{"formula": "cubic La2N3", "sg": "I-43d", "xc": "DFT (r2SCAN)", "volume [Å³ per atom]": 15.0}
{"formula": "orthorhombic Al2CO", "sg": "Pna21", "xc": "the study of doping limits (r2SCAN, against HSE06's band edges)", "p-type doping limit above the valence-band top [eV]": 1.16, "n-type doping limit below the conduction-band bottom [eV]": 0.95}
{"formula": "cubic Ag2Sc2SF6", "sg": "Fd-3m", "xc": "DFT (r2SCAN)", "calculated band gap [eV]": 2.09}
{"formula": "LiCdTeBr", "sg": "Pmn21", "xc": "DFT (r2SCAN)", "density [g/cm³]": 4.34, "energy above competing phases [meV/atom]": 84, "cohesive energy [eV/atom]": 2.63}
{"formula": "orthorhombic Mg5IrPt5Zn", "sg": "Imm2", "xc": "DFT (r2SCAN)", "density [g/cm³]": 12.42, "energy above competing phases [meV/atom]": 27, "cohesive energy [eV/atom]": 4.57, "states at Fermi level [per eV per atom]": 0.27}
{"formula": "NaGd2Al3Si2O12", "sg": "I41/acd", "xc": "DFT (r2SCAN)", "formation energy [eV per atom]": -3.26}
{"formula": "MoGaAl", "sg": "Cmcm", "xc": "r2SCAN+rVV10", "bulk modulus [GPa]": 163}
{"formula": "rhombohedral Sr3IrO6", "sg": "R-3", "xc": "r2SCAN+rVV10", "shear modulus [GPa]": 34, "Young's modulus [GPa]": 91}
{"formula": "tetragonal MgTa6S3", "sg": "I4/mmm", "xc": "r2SCAN+rVV10", "shear modulus [GPa]": 47, "Young's modulus [GPa]": 123}
{"formula": "rhombohedral ZnNiF6", "sg": "R-3", "case": "(01-12) facet", "xc": "HSE06, as a correction to r2SCAN+rVV10", "ionisation energy by HSE06 [eV]": 11.62, "electron affinity by HSE06 at the most stable face [eV]": 7.93}
{"formula": "monoclinic CaTi3O7", "sg": "P21/m", "xc": "DFT (r2SCAN)", "density [g/cm³]": 3.77, "energy above competing phases [meV/atom]": 10, "cohesive energy [eV/atom]": 6.65}
{"formula": "rutile MoO2", "sg": "P42/mnm", "case": "face: (0 0 1)", "xc": "r2SCAN, with faces that a learned potential relaxed and DFT didn't", "formation energy of a 5 nm particle, from slabs that a learned potential relaxed and DFT didn't [eV per atom]": -1.895}
{"formula": "Al4TaN5", "sg": "P3m1", "xc": "DFT (r2SCAN)", "shear modulus [GPa]": 134, "Young's modulus [GPa]": 338}
{"formula": "orthorhombic Zr2AlSi3", "sg": "Amm2", "case": "(001) facet", "xc": "DFT (r2SCAN)", "surface energy [J/m²]": 1.53}
{"formula": "Pb2ZnSi2O7", "sg": "P42/mnm", "xc": "DD-r2SCANH with spin-orbit coupling", "excess of the least direct gap over the band gap by DD-r2SCANH [eV]": 0.00}
{"formula": "hexagonal BaCuP", "sg": "P63/mmc", "xc": "DFT (r2SCAN)", "bulk modulus [GPa]": 63}
{"formula": "RbAlTe2", "sg": "I4/mcm", "xc": "DFT (r2SCAN)", "net magnetic moment [μB per atom]": 0.00}
{"formula": "orthorhombic BiSbO4", "sg": "Pnna", "experimental value": "BiSbO4 (C2/c): volume = 12.86 Å³/atom (293 K, diffraction)", "xc": "hybrid DFT (HSE06)", "volume [Å³ per atom]": 13.4}
{"formula": "CuVO4", "sg": "Imma", "xc": "r2SCAN+U", "volume [Å³ per atom]": 10.9}
{"formula": "orthorhombic PbAl2O4", "sg": "Amm2", "experimental value": "PbAl2O4 (P21): density = 5640 kg/m³", "xc": "DFT (r2SCAN)", "density [g/cm³]": 5.71, "cohesive energy [eV/atom]": 5.71}
{"formula": "hexagonal Hf10Ga3Pb2C6", "sg": "P-6m2", "xc": "DFT (r2SCAN)", "formation energy [eV per atom]": -0.82}
{"formula": "monoclinic Bi14Mg3Ni5As2O48", "sg": "P2", "xc": "r2SCAN+U", "volume [Å³ per atom]": 12.2}
{"formula": "wurtzite BeO", "experimental value": "formation enthalpy = -610.9 kJ/mol (298 K)", "xc": "r2SCAN+rVV10", "formation energy [eV per atom]": -3.02}
{"formula": "tetragonal TiAs2", "sg": "I4/mcm", "xc": "DFT (r2SCAN)", "formation energy [eV per atom]": -0.65}
{"formula": "hexagonal RbSc15O4", "sg": "P-6m2", "xc": "DFT (PBEsol)", "remark": "the magnetic order is undecided", "largest atomic moment [μB]": 0.24, "magnetisation [T]": 0.04, "size of the spin polarisation at Fermi level [%]": 2}
{"formula": "orthorhombic Ba2C20F3", "sg": "Pmmm", "xc": "DFT (r2SCAN)", "bulk modulus [GPa]": 94}
{"formula": "hexagonal Ca5Cu2Ga2As4S2", "sg": "P63mc", "xc": "hybrid DFT (HSE06)", "calculated least direct gap [eV]": 0.57}
{"formula": "tetragonal ordered Hg0.8Cd0.2Se", "sg": "I-4m2", "case": "interstitial hydrogen atom", "xc": "a hydrogen-like model (on r2SCAN+rVV10's band mass)", "remark": "a hydrogen-like estimate", "defect's deepest level, from the nearer band edge [eV]": 0.00, "defect's donor level, below the conduction-band bottom [eV]": 0.00}
{"formula": "K2Mo3S4", "sg": "R-3", "xc": "DFT (r2SCAN)", "density [g/cm³]": 4.01, "energy above competing phases [meV/atom]": 62, "cohesive energy [eV/atom]": 4.33}
{"formula": "tetragonal K5As4", "sg": "I41/a", "xc": "r2SCAN+rVV10", "calculated least direct gap [eV]": 0.51}
{"formula": "monoclinic Mn5Al8", "sg": "C2/m", "case": "(31-2) facet, slab: large", "xc": "learned potential, on a structure that it relaxed and DFT didn't", "adsorption energy of F by a learned potential, on a structure that it relaxed and DFT didn't [eV]": -1.18}
{"formula": "orthorhombic Mo2NiB4", "sg": "Immm", "xc": "DFT (r2SCAN)", "shear modulus [GPa]": 115, "Young's modulus [GPa]": 305}